Task: estimate the r2SCAN result for OII-titanium(IV) oxide.
Answer: crystal density 5.18 g cm⁻³, E_compound − E_competing phases 266 meV per atom and cohesive energy per atom 6.52 eV/atom
When TiO2 (phase not stated) is measured, the density is 4170 kg/m³ (rhombic form). When TiO2 (rutile, P42/mnm) is measured, the cohesive energy is 6.6 eV per atom.

Task: estimate the r²SCAN+U result for Co₂O₅P (C2/c).
Answer: crystal density 4.39 g cm⁻³ and E_compound − E_competing phases 20 meV per atom

Q: What does r2SCAN give for In₈C (Fm3̄m)?
A: The enthalpy of formation is 0.38 eV/atom.

Task: estimate the r2SCAN result for InMn (P4/mmm).
Answer: calculated bandgap energy 0.00 eV

Q: What does r2SCAN give for ordered Cs₀.₂₅Rb₀.₇₅Au (Pmm2)?
A: The magnetic moment per atom is 0.00 μB/atom.

Task: estimate the HSE06 result for Rb3MnGa2O6(OH)4 (P2).
Answer: calculated direct gap E_g^dir 1.73 eV and calculated SOC-corrected band gap 1.73 eV

Task: estimate the r²SCAN+rVV10 result for CuInO₅As (P2₁/c) (remark: the magnetic order is undecided).
Answer: maximum on-site magnetic moment 0.70 μB, magnetisation μ_0M 0.12 T and energy of the lowest non-ferromagnetic order relative to the ferromagnetic state 0.0 meV per magnetic atom

Q: What does r²SCAN+rVV10 give for the (101) facet of Tc₂SBr₂Cl₄ (C2/m)?
A: The surface formation energy is 0.15 J/m^2.

Task: estimate the r2SCAN result for In₂CaO₂ (Ibam).
Answer: magnetic moment per atom 0.00 μB/atom

Task: estimate the r2SCAN result for Cu₂SrBaS₃ (C2/m).
Answer: calculated direct gap E_g^dir 1.67 eV

Q: What does r2SCAN give for the (112) facet of Cs₂SbCl₆ (I4₁/amd)?
A: The electron work function is 5.15 eV.

Q: What does r2SCAN give for the (001) facet of ordered Mn₄In₀.₅Ga₀.₅ (I4/mmm)?
A: The surface formation energy is 1.38 J/m^2.

Task: estimate the r²SCAN+rVV10 result for Sc₃LiRb₂S₆ (R3̄m).
Answer: crystal density 3.19 g cm⁻³, E_compound − E_competing phases 20 meV per atom and cohesive energy per atom 4.86 eV/atom

Task: estimate the r²SCAN+rVV10 result for MoScSbO₆ (C2/c).
Answer: magnetic moment per atom 0.00 μB/atom

Task: estimate the r2SCAN result for full-Heusler CrCo₂Si.
Answer: magnetic moment per atom 1.00 μB/atom

Q: What does r2SCAN give for Ni₃Ta₅Ba (C2/m) (remark: the magnetic order is undecided)?
A: The magnetic moment per atom is 0.01 μB/atom.

Task: estimate the r²SCAN+rVV10 result for P₂O₂Te (Cmce).
Answer: volume 19.5 Å³/atom

Task: estimate the r²SCANh result for LiMnAs (P4/nmm).
Answer: volume 18.0 Å³/atom
Experiment gives it a volume of 18.72 Å³/atom (diffraction).

Task: estimate the r²SCAN+U result for Tc₃AlCu₃YO₁₂ (R3̄).
Answer: bulk modulus B_0 231 GPa

Task: estimate the r2SCAN result for RhCoGe (Pnma).
Answer: maximum on-site magnetic moment 1.29 μB, magnetisation μ_0M 0.45 T, unsigned degree of spin polarisation at E_F 66 % and energy of the lowest non-ferromagnetic order relative to the ferromagnetic state 13 meV per magnetic atom

Task: estimate the r2SCAN result for IrFeSi (Pnma).
Answer: maximum on-site magnetic moment 3.03 μB, magnetisation μ_0M 0.86 T, unsigned degree of spin polarisation at E_F 24 % and energy of the lowest non-ferromagnetic order relative to the ferromagnetic state 49 meV per magnetic atom

Task: estimate the r²SCAN+rVV10 result for Nb₂SnO₅ (P2₁/c).
Answer: volume 13.5 Å³/atom

Q: What does r2SCAN give for Hf3W2Tc4Zn (P4/mmm)?
A: The volume is 16.4 Å³/atom.

Task: estimate the r2SCAN result for Sn₂Co₂Ge (P6/mmm).
Answer: magnetic moment per atom 0.00 μB/atom

Task: estimate the r²SCAN+rVV10 result for GeTeSe (I2₁2₁2₁).
Answer: magnetic moment per atom 0.00 μB/atom

Q: What does r2SCAN give for PtCo₂W (I4̄m2)?
A: The magnetic moment per atom is 0.65 μB/atom.

Task: estimate the HSE06 result for BN (Amm2).
Answer: calculated bandgap energy 2.91 eV
Experimentally, BN (hexagonal, P63/mmc) has a band gap of 6.4 eV (approximate).

Task: estimate the r²SCAN+U result for cupric molybdate (I4₁md).
Answer: enthalpy of formation -1.44 eV/atom
When CuMoO4 (P-1) is measured, the formation enthalpy is -225 kcal/mol (298 K).

Task: estimate the r2SCAN result for Al₅Mn₈V₁₁ (P4/nmm).
Answer: enthalpy of formation -0.29 eV/atom

Task: estimate the r²SCAN+rVV10 result for Pt3P4 (P21/c).
Answer: volume 15.5 Å³/atom

Q: What does HSE06 give for barium lithium orthosilicate (P6₃cm)?
A: The magnetic moment per atom is 0.00 μB/atom.

Q: What does r2SCAN give for NbYO₃ (Pnma)?
A: The crystal density is 6.21 g cm⁻³, the E_compound − E_competing phases is 237 meV per atom and the cohesive energy per atom is 6.86 eV/atom.